Simulation summary

* zinc-blende GaN in F-43m, +1.5% biaxial strain in the (001) plane: Tersoff (force field) atomic volume 11.5 Å3/atom [observed: unstrained GaN (P63mc): volume = 11.52 Å³/atom (diffraction)]
* In2SeS in P-6m2: r2SCAN+D3(BJ) computed direct band gap 0.836 eV
* HfNbTi2O8 in Cm, +1.6% biaxial strain in the (100) plane: GGA-PBEsol energy relative to the unstrained structure 5.448 meV/atom, direction-averaged in-plane stress σ_ip (positive for tension) 4.394 GPa
* silver nitrate in R3c, uniaxially strained by -2% along [0001]: GGA-PBEsol energy relative to the unstrained structure 0.462 meV/atom, uniaxial stress (tension positive) -0.389 GPa
* Hf2ZrPb3O9 in P4/mmm: r²SCAN (remark: doubtful) electron band mass 0.29 m_e
* Sn2BiNbO6 in Amm2: GGA-PBEsol static dielectric constant κ 41.7
* HfGeSi4N8 in R3m: GFN1-xTB (tight binding) hole effective mass (harmonic mean over directions) 1.052 m_e
* Ti3HfO8 in P2, (001) biaxial strain, ε = +2%: r²SCAN (remark: doubtful) electron band mass 3.35 m_e
* B20 cobalt monogermanide in P2_13: RPBE computed band gap E_g 0.00 eV [observed: band gap = 0 eV (metallic, no gap)]
* elpasolite Cs2LiYCl6 in Fm-3m, -1.6% uniaxial strain along [001]: GGA-PBE ρ_calc 3.202 g/cm^3, mean nearest-neighbour distance 2.844 angstrom, shortest Cl–neighbor distance in the first coordination shell 2.581 angstrom, longest Cl–X distance (X = first-shell neighbor) 2.694 angstrom, average transverse strain 0.639 % [observed: unstrained Cs2LiYCl6 (Fm-3m): density = 3.31 g/cm³]
* HgZnPI in Pmm2, -1% biaxial strain in the (001) plane: GGA-PBEsol atomic volume 27.8 Å3/atom
* AlScYN3 in Imm2: GGA-PBE computed band gap E_g 0.51 eV
* ZrSnO3 in Pm-3m: DFT-LDA atomic volume 13.8 Å3/atom
* AlIn4P5 in Imm2, (100) biaxial strain, ε = -0.8%: GGA-PBE electron band mass 0.08 m_e
* antifluorite Mg2Sn in Fm-3m: AM05 atomic volume 25.9 Å3/atom [observed: volume = 25.80 Å³/atom (diffraction)]
* GaIn2AsSb2 in Imm2: PET-OMat-S (machine-learned potential) Debye temperature Θ_D from the average sound velocity 214.7 K
* TiZr2C in P6_3/mmc: GGA-PBEsol atomic volume 16.9 Å3/atom
* Al5Cu2Ag5 in P3m1, under +3% shear between [1-100] and [11-20]: rev-vdW-DF2 mean nearest-neighbour distance 2.721 angstrom, shortest Cu–neighbor distance in the first coordination shell 2.535 angstrom, longest Cu–X distance (X = first-shell neighbor) 2.898 angstrom
* InTi2N in P6_3/mmc: rSCAN DOS within ~0.2 eV of E_F 0.538 states/eV per atom
* Laves phase Bi2K, (001) biaxial strain, ε = +3.6%: PBE+D3(BJ) (remark: doubtful: the k-mesh, or the interpolation on it, may be too coarse) atomic volume 36.1 Å3/atom
* Cd3Ag2Au3Pd4 in P-3m1: PET-OMat-S (machine-learned potential) single-crystal elastic constant C11 173.9 GPa, single-crystal elastic constant C12 93.19 GPa, single-crystal elastic constant C13 69.46 GPa, single-crystal elastic constant C33 188.9 GPa, single-crystal elastic constant C44 15.71 GPa
* δ′-LiAl3 in Pm-3m, +6.75% shear strain between [001] and [110]: rev-vdW-DF2 (remark: without LO-TO splitting) maximum zone-center phonon frequency (no LO-TO splitting) 403 1/cm
* SnGeSiTe6 in Cc: SevenNet-0 (machine-learned potential) (remark: doubtful: it relaxed to a cell whose proportions differ from the given one's by over 8%) atomic volume 37.3 Å3/atom
* Cs2ClBr in P4/mmm, -3% biaxial strain in the (001) plane: r²SCAN (remark: doubtful) hole effective mass (harmonic mean over directions) 1.233 m_e